Formula & Symmetry & Case & Theory & Remark & Result & experimental value \\
\hline
Ir & - & - & r2SCAN & - & spin polarisation of the current, negative for the minority spin 0.00 %; lowest plasma frequency of any direction 10.85 eV; highest plasma frequency of any direction 10.85 eV; resistivity times mean free path 3.7 10⁻¹⁶ Ω m²; resistivity times mean free path, along the best axis 3.7 10⁻¹⁶ Ω m²; resistivity times mean free path, along the worst axis 3.7 10⁻¹⁶ Ω m² & Ir (Fm-3m): product of resistivity and mean free path 3.8 10⁻¹⁶ Ω m² (film, 295 K, by Fuchs' model, Fuchs-Sondheimer fit of resistivity against thickness) \\
Cu₉SbAs₂S₁₂ & No. 121 & - & r2SCAN & - & density 4.59 g/cm³; energy above competing phases 22 meV/atom; cohesive energy 3.56 eV/atom & - \\
AgPtSbS₂ & No. 36 & - & r2SCAN & - & shear modulus 18 GPa; Young's modulus 51 GPa & - \\
CsTmBr4 & C2/c & - & r²SCAN+rVV10 & 4f moments left out & net moment 0.00 μB/atom & - \\
HfGeO4 & I41/a & compare: mixture & LDA & - & volume in LDA 10.01 Å³ per atom; formation energy in LDA -2.960 eV per atom & volume 10.34 Å³/atom (diffraction) \\
Sr₂La₂O₅ & No. 63 & - & PBEsol & - & volume 17.1 Å³/atom & - \\
NbMnCo₄ & No. 216 & - & r2SCAN & - & net moment 1.55 μB/atom & - \\
Pd3P & Pnma & (111) surface & r2SCAN & - & surface energy 1.24 J/m2 & - \\
LiSm₂IrO₆ & No. 14 & - & r2SCAN & 4f moments left out & net moment 0.00 μB/atom & - \\
CuGe₁₂Si₁₆P₃ & No. 1 & zinc at an interstitial site & r2SCAN & - & voltage for one added Zn atom -0.41 V; volume that one added Zn atom takes up 19.7 Å³; change of the cell's net moment with one Zn atom added 0.00 μB & - \\
Ag₂BeSiS₄ & No. 82 & - & r²SCAN+rVV10 & - & bulk modulus 78 GPa & - \\
ZnPbSb₂ & No. 122 & - & r²SCAN+rVV10 & - & volume 32.4 Å³/atom & - \\
AgInTe₂ & No. 122 & - & r²SCAN+rVV10 & - & elongation of the equilibrium shape 1.18; flatness of the equilibrium shape 1; share of the equilibrium shape on its main form of face 41 %; mean surface energy of the equilibrium shape 0.41 J/m²; formation energy of a 5 nm particle -0.215 eV per atom; sphericity of the equilibrium shape 0.927 & - \\
ordered CdTe₀.₂₅Se₀.₇₅ & No. 121 & - & derived from HSE06, and from the study of doping limits (r²SCAN, against HSE06's band edges) & - & span between the two doping limits 2.37 eV & - \\
Ca₃Pd₂AsP₂ & No. 63 & - & r2SCAN & - & shear modulus 41 GPa; Young's modulus 104 GPa & - \\
UHfN₂ & No. 166 & - & r2SCAN & - & theoretical band gap 0.00 eV & - \\